Calculated properties

crystal, symmetry, system, functional, remark, result, experiment
simple cubic Bi, Pm-3m, -, LDA, -, density of states within about 0.2 eV of the Fermi energy 0.532 states/eV per atom; mean Fermi speed 17.53 10⁵ m/s; G_VRH 22.20 GPa; Hill-averaged Young's modulus 58.72 GPa; c11 145.0 GPa; c12 10.18 GPa, "Bi (R-3m): shear modulus = 12 GPa (static), Young's modulus = 31.9 GPa (isotropic)"
NbHf3C4, Pm-3m, 4 GPa, r2SCAN, -, atomic volume 12.0 Å³ per atom, -
PdCoSi2, P21, -3% equibiaxial strain in (001), PBEsol, -, density of states within about 0.2 eV of the Fermi energy 0.397 states/eV per atom; ΔE vs. the undeformed cell 14.62 meV per atom; mean in-plane stress σ_∥ (positive = tensile) -6.171 GPa, -
TiSnPb2O6, Pmm2, +6.75% [100]/[010] shear strain, r2SCAN, doubtful, directionally averaged hole effective mass (harmonic mean) 0.688 m₀, -
MoW2S6, -, "sheet, biaxial in-plane strain ε = +1%", GFN1-xTB (tight binding), -, directionally averaged hole effective mass (harmonic mean) 1.038 m₀; ΔE vs. the undeformed cell 2.372 meV per atom; mean in-plane 2D stress (positive = tensile) 1.233 N/m, -
ReMoS2Se2, P-6m2, +1.5% strain applied along the [11-20] axis, PBE+D3(BJ), -, unit-cell edge length c 12.44 angstrom; crystal density 7.716 g/cc; mean distance to the closest neighbouring atom 2.464 angstrom; min. Mo–1NN distance 2.401 angstrom; maximum distance from Mo to its first-shell neighbors 2.411 angstrom; mean transverse normal strain -0.341 %, -
Pd2Pt2GeSi3, Pm, -2% equibiaxial strain in (001), PET-OMAD-S (machine-learned potential), -, atomic volume 14.8 Å³ per atom, -
InC, P63mc, on the lattice of InN, PBEsol, -, lowest optical-branch frequency at the BZ center (negative for an imaginary mode) 68.80 cm-1, -
wurtzite ZnO, P63mc, +4.5% shear strain between [11-20] and [0001], LDA, -, ΔE vs. the undeformed cell 2.704 meV per atom; shear stress 1.697 GPa, -
Ta2NaKO6, P4/mmm, -, PBEsol, -, G_VRH 120.2 GPa; Hill-averaged Young's modulus 301.6 GPa; c11 461.0 GPa; c12 77.92 GPa; c13 75.12 GPa, -
Cr4CaCoO8, F-43m, -, rigid-ion Morse (force field), not the ground state, atomic volume 11.4 Å³ per atom, -
WMg2B6, P6/mmm, -, PBE, -, density of states within about 0.2 eV of the Fermi energy 0.247 states/eV per atom, -
Sn3Pb2BaO9, P4/mmm, +3% strain applied along the [110] axis, SevenNet-l3i5 (machine-learned potential), -, ΔE vs. the undeformed cell 7.917 meV per atom; tension-positive uniaxial stress 5.895 GPa, -
MoCoS2Se2, -, sheet, PBEsol, -, density of states within about 0.2 eV of the Fermi energy 0.579 states/eV per atom; spin polarization near E_F 52.52 %; maximum site-projected spin moment 0.716 μB, -
TaScO4, P-4m2, 5 GPa, LDA, -, unit-cell edge length a 3.428 angstrom; unit-cell edge length c 5.017 angstrom; crystal density 8.165 g/cc; volume strain ε_V -2.204 %, -
SiC2, P-3m1, +0.5% equibiaxial strain in (0001), PBEsol0, -, calculated E_g (direct) 3.793 eV, -
Sc2Ge2Te5, P-3m1, -0.8% equibiaxial strain in (0001), HSE06, -, calculated E_g (direct) 1.066 eV, -
LuCaBaAsO6, P42/mmc, +1% equibiaxial strain in (001), PBE, -, mean in-plane stress σ_∥ (positive = tensile) 3.005 GPa, -
Ga2AlP3, I-4m2, -1% biaxial strain in the (110) plane, PET-MAD-S 1.6 (machine-learned potential), -, ΔE vs. the undeformed cell 1.502 meV per atom; mean in-plane stress σ_∥ (positive = tensile) -1.250 GPa, -
NbGe2, Pnma, -, LDA, -, density of states within about 0.4 eV of the Fermi energy 0.554 states/eV per atom, -
AuPd, R-3m, "+2.4% strain along [1-100], no Poisson relaxation", PBEsol, "doubtful: the average over energy may be far from the value at the Fermi level itself, and can even change the other way", density of states within about 0.2 eV of the Fermi energy 0.671 states/eV per atom, -
BiSbTe3, -, sheet, TPSS, -, effective mass of electrons 0.10 m₀, -
B5N2P3, Imm2, +2% equibiaxial strain in (010), PBE, -, unit-cell edge length a 3.031 angstrom; b lattice parameter 14.72 angstrom; unit-cell edge length c 4.302 angstrom; crystal density 3.027 g/cc; mean distance to the closest neighbouring atom 1.739 angstrom; min. B–1NN distance 1.595 angstrom, -
W, Im-3m, -, LAK, -, "c44 138.6 GPa; direction-averaged ω_p 7.112 eV; product of resistivity and electron mean free path, averaged over directions 10.03 10⁻¹⁶ Ω m²; ν_H 0.288; polycrystalline longitudinal elastic wave velocity v_l 5.183 km s⁻¹; aggregate shear-wave velocity V_S 2.827 km s⁻¹", "C44 = 151 GPa (bcc, single crystal, 298 K), plasma energy = 6.41 eV (Drude fit by eye to infrared optical constants), Poisson's ratio = 0.2799 (cubic, 298 K), longitudinal speed of sound = 5.22 km/s (ultrasonic), transverse speed of sound = 2890 m/s, or 2.89 km/s (298 K, annealed); W (Im-3m): product of resistivity and mean free path = 10.1 10⁻¹⁶ Ω m² (film, by Fuchs' model, Fuchs-Sondheimer fit of resistivity against thickness)"